Calculated properties

| Formula | Symmetry | System | Functional | Remark | Result | experiment |
|---|---|---|---|---|---|---|
| indium monosulfide | C2/m, #12 | (010)-plane biaxial strain: +2% | CHGNet 0.3.0+D3(BJ) (machine-learned potential) | doubtful: it relaxed to a cell whose proportions differ from the given one's by over 8% | energy relative to the unstrained cell 0.810 meV/atom; mean in-plane stress, positive in tension -0.032 GPa | - |
| SiSSe | - | sheet, with the lattice vectors of GeSSe | HSEsol | - | computed smallest direct gap 2.125 eV | - |
| HgZnSeTe | R3m | - | PBE | - | volume 30.1 Å³/atom | - |
| LaFeGe | P-62m, #189 | - | SevenNet-0 (machine-learned potential) | - | lowest optical phonon at the zone centre (negative if imaginary) 53.66 cm⁻¹ | - |
| Sc2Bi2Te3 | R-3m | - | LDA | - | volume 29.5 Å³/atom | - |
| Ta8Nb2Ge5 | C2/m, #12 | - | PBEsol | - | mean distance from the Ge site to its 6 nearest neighbours 2.627 Å | - |
| CsH2AsO4 | P21 | - | MACE-MPA-0 (machine-learned potential) | - | formation energy -1.54 eV/atom | - |
| Hg6ZnSeTe6 | R3m, #160 | uniaxial strain ∥ [0001]: -1% | PBEsol | - | volume 32.7 Å³/atom | - |
| RhCoAl2 | P4/mmm, #123 | uniaxial strain ∥ [100]: +0.75% | PBE | without LO-TO splitting | highest zone-center phonon 366 cm-1 | - |
| beta-pyrochlore CsW2O6 | - | under biaxial strain of +3% in the (001) plane, other dimensions fixed | LDA | doubtful: the average over energy may be far from the value at the Fermi level itself, and can even change the other way | density of states within about 0.4 eV of the Fermi level 0.501 states/eV per atom | - |
| zirconium titanate | Cmmm, #65 | - | mBJ | - | computed smallest direct gap 3.300 eV | ZrTiO4 (alloy, Pbcn): band gap = 3.65 eV (diffuse reflectance at room temperature) |
| vacancy-ordered double perovskite rubidium hexachlorotellurate | - | (001)-plane biaxial strain: -3.6% | LDA | - | hole mass (harmonic mean over directions) 1.026 m_e; energy relative to the unstrained cell 11.13 meV/atom; mean in-plane stress, positive in tension -1.753 GPa | - |
| hexagonal-diamond Ge | P63/mmc | -0.75% biaxial strain in the (0001) plane | GFN1-xTB (tight binding) | - | energy relative to the unstrained cell 1.285 meV/atom; mean in-plane stress, positive in tension -1.125 GPa | - |
| Mo2SSe3 | P-3m1, #164 | - | GFN1-xTB (tight binding) | doubtful: it relaxed to a cell whose proportions differ from the given one's by over 8% | electron effective mass 1.03 m_e | - |
| Ge2Bi2SeTe4 | Cm, #8 | (001)-plane biaxial strain: +2% | PBEsol | - | energy relative to the unstrained cell 5.792 meV/atom; mean in-plane stress, positive in tension 1.557 GPa | - |
| BiSbTe2 | P3m1, #156 | (0001)-plane biaxial strain: -2.4% | PBE+D3(BJ) | - | lattice constant a 4.258 Å; lattice constant c 24.24 Å; density 7.668 g/cm³; mean distance to the nearest neighbour 3.036 Å; shortest distance from Te to its first shell of neighbours 2.992 Å; longest distance from Te to its first shell of neighbours 3.409 Å | - |
| V3MoSe8 | P-6m2, #187 | - | rVV10 | - | density 5.764 g/cm³; mean distance to the nearest neighbour 2.536 Å; lattice constant a 3.371 Å; lattice constant c 25.77 Å; mean distance from the V site to its 6 nearest neighbours 2.525 Å | - |
| WMoS4 | - | sheet, +0.75% biaxial strain in its plane | PET-OMat-S (machine-learned potential) | - | lowest optical phonon at the zone centre (negative if imaginary) 140.7 cm⁻¹ | - |
| LaCo2B2 | I4/mmm, #139 | - | PBEsol | - | lattice constant a 3.565 Å; lattice constant c 10.13 Å; density 7.183 g/cm³; mean distance to the nearest neighbour 2.187 Å | a = 3.61, c = 10.2 Å (ThCr2Si2 type, polycrystal, powder X-ray diffraction) |
| ZrSiO4 | F-43m | - | PBEsol | - | volume 23.4 Å³/atom | ZrSiO4 (I41/amd): volume = 10.88 Å³/atom (diffraction) |
| SrPbZrHfO6 | I-4, #82 | - | WC | doubtful: it includes the strain energy of another functional's geometry | formation energy -2.97 eV/atom | - |
| ScTi6Sn6 | P6/mmm | - | r²SCAN | - | density of states within about 0.4 eV of the Fermi level 0.927 states/eV per atom | - |
| gallium(II) sulfide | - | sheet | PET-OMat-S (machine-learned potential) | - | lowest optical phonon at the zone centre (negative if imaginary) 66.00 cm⁻¹ | - |
| MgZnO2 | R3m, #160 | - | HSE06@PBE | - | computed band gap 3.35 eV | Mg0.5Zn0.5O (alloy): band gap = 4.5 eV (film) |